ordered In0.5Ga0.5P (space group P3m1), under 1 GPa; LDA; volume: 22.0 Å³ per atom
Mo2CuRh (space group I4/mmm); MACE-MPA-0 (machine-learned potential); volume: 14.4 Å³ per atom
Li2O (space group P4_2/mnm); PBEsol; volume: 9.4 Å³ per atom [expt.: Li2O (Fm-3m): volume 8.26 Å³/atom (diffraction)]
AgBiO3 (space group C2/m); r2SCAN; volume: 15.3 Å³ per atom [expt.: AgBiO3 (R-3): volume 14.81 Å³/atom (diffraction)]
Nb2Te (space group P4/nmm); optB88-vdW; volume: 22.6 Å³ per atom
Sc3SbSe2Te4 (space group R3m); r²SCAN+D3(BJ); volume: 28.7 Å³ per atom
KScS2 (space group P-3m1); SCAN; volume: 23.1 Å³ per atom [expt.: KScS2 (R-3m): volume 22.76 Å³/atom (292 K, diffraction)]
marcasite-type RuSb2 (space group Pnnm); r2SCAN; volume: 21.5 Å³ per atom [expt.: volume 21.05 Å³/atom (diffraction)]